First-principles data

formula & space group & experimental value & method & theoretical bandgap [eV] \\
\hline
NbVTe2Cl6O2F8 & Pm & - & HSE & 4.24 \\
NaAg3Si2O6 & Pca21 & - & HSE & 2.52 \\
MgSc$_2$AlZr$_2$N$_6$ & No. 12 & - & r²SCAN & 0.00 \\
Cs$_2$Al$_2$CH$_2$Te$_3$ & No. 13 & - & r²SCAN & 2.70 \\
Mg3B5C & Amm2 & - & r²SCAN & 0.00 \\
InHfTaO6 & P42nm & - & r²SCAN & 3.42 \\
HgCdAs2P2 & C2221 & - & r2SCAN+rVV10 & 0.50 \\
MgSb$_2$I$_2$ & No. 160 & - & HSE06+D3 & 1.51 \\
BaCu$_6$O$_4$ & No. 14 & - & r2SCANh & 2.25 \\
ScNbO4 & P21/c & ScNbO4 (monoclinic wolframite-type, P2/c): band gap = 4.8 eV (powder, UV-vis diffuse reflectance) & HSE & 3.57 \\
Cs5NiO4 & P21/c & - & r2SCAN+U & 1.21 \\
KNaSb$_2$O$_6$ & No. 148 & - & HSE & 3.98 \\